Calculated properties

HSE06 hybrid DFT predicts that triclinic ordered Cs0.75Rb0.25AsH (P1) (at 3 GPa) has a mean atomic volume of 23.9 Å^3/atom.
HSE06 hybrid DFT gives tetragonal YAlO2S (P4mm) a mean atomic volume of 14.5 Å^3/atom.
r2SCAN+D3(BJ) gives monoclinic PNO2F6 (C2/m) (at 3 GPa) a mean atomic volume of 10.5 Å^3/atom.
MACE-MPA-0 (machine-learned potential) predicts that zincblende zinc oxide has a mean atomic volume of 12.4 Å^3/atom. In experiments on ZnO (P63mc), the volume is 11.90 Å³/atom (293 K, diffraction).
DFT (PBEsol) gives cubic Zn4S3O (P-43m) a mean atomic volume of 17.1 Å^3/atom.
r2SCAN meta-GGA gives ThCr2Si2-type BaRh2As2 (I4/mmm) a mean atomic volume of 21.4 Å^3/atom.
SevenNet-l3i5 (machine-learned potential) predicts that RbHS (P21/m) has a mean atomic volume of 27.8 Å^3/atom.
MACE-MPA-0 (machine-learned potential) predicts that hexagonal BaCu2 (P6/mmm) has a mean atomic volume of 25.3 Å^3/atom.
SOGGA11 predicts that orthorhombic ReCrB2 (Amm2) has a mean atomic volume of 9.6 Å^3/atom.
HSE06 hybrid DFT predicts that VNbWC3 (I4mm) (+1% uniaxial strain along [100]) has a mean atomic volume of 10.2 Å^3/atom.
PET-OMAD-S+D3(BJ) (machine-learned potential) gives monoclinic ordered As2Se1.5Te1.5 (Cm) (-3% biaxial strain in the (100) plane) a mean atomic volume of 22.8 Å^3/atom.
DFT (PBEsol) predicts that MgZn5S6 (P3m1) has a mean atomic volume of 19.7 Å^3/atom.
HISS gives Ba3Sr3As4P2 (P-62m) a mean atomic volume of 32.5 Å^3/atom.
r2SCAN meta-GGA predicts that monoclinic YSc3Al2N6 (P2/m) has a mean atomic volume of 11.0 Å^3/atom.
DFT (PBEsol) gives trigonal Cd5ZnSe6 (P3m1) a mean atomic volume of 27.1 Å^3/atom.
DFT (PBEsol) predicts that tetragonal Rb2SeCl4IBr (I4mm) has a mean atomic volume of 30.7 Å^3/atom.
AM05 gives orthorhombic bismuth oxysulfide (Pnnm) (at 12 GPa) a mean atomic volume of 15.7 Å^3/atom.
N12 gives β-cristobalite silica (I-42d) a mean atomic volume of 15.9 Å^3/atom. Experiment gives SiO2 (P3221) a volume of 12.54 Å³/atom (diffraction).
DFT (PBEsol) predicts that B2 nickel monoaluminide (Pm-3m) has a mean atomic volume of 11.7 Å^3/atom. Experimentally, NiAl (Pm-3m) has a volume of 11.96 Å³/atom (diffraction).
r2SCAN+D3(BJ) predicts that AlIn3Se8 (Cm) has a mean atomic volume of 25.2 Å^3/atom.
r2SCAN meta-GGA predicts that SrNiRuGe2 (I-4m2) has a mean atomic volume of 18.6 Å^3/atom.
DFT (PBEsol) gives Zr3CN2 (Immm) a mean atomic volume of 12.1 Å^3/atom.
r2SCAN meta-GGA predicts that rhombohedral barium zirconate (R-3c) has a mean atomic volume of 14.9 Å^3/atom. In experiments on BaZrO3 (Pm-3m), the volume is 14.73 Å³/atom (diffraction).
MACE-MPA-0 (machine-learned potential) predicts that Hf2MnIr (I4/mmm) has a mean atomic volume of 16.7 Å^3/atom.